Computed values

HSE06@PBE run on sodium platinum oxide Na2PtO3 (space group Fddd), -1% (001) biaxial strain finished: computed E_gap = 3.09 eV
GGA-PBE run on lead hafnium oxide PbHfO3 (space group I4/mcm) finished: computed E_gap = 2.26 eV [expt.: PbHfO3 (perovskite, Pbam): band gap = 3.4 eV (optical measurement)]
HSE06@PBE run on hafnium lead oxide HfPbO4 (space group P-4m2), under an applied pressure of 5 GPa finished: computed E_gap = 1.74 eV
SCAN run on intermetallic LiCdGa2 (space group P2/m) finished: computed E_gap = 0.00 eV
r²SCAN run on calcium zirconium tin oxide Ca2ZrSnO6 (space group P4/mmm), under an applied pressure of 8 GPa finished: computed E_gap = 4.04 eV
GGA-PBEsol run on aluminum niobium oxide AlNbO4 (space group P-4m2) finished: computed E_gap = 2.25 eV
HSE06@PBE run on PbFCl-type BaFBr finished: computed E_gap = 6.07 eV [expt.: optical gap = 7.6 eV (excitation spectrum threshold)]
r²SCAN+rVV10 run on gallium aluminum arsenide Ga2AlAs3 (space group P3m1), -1.5% (0001) biaxial strain finished: computed E_gap = 1.42 eV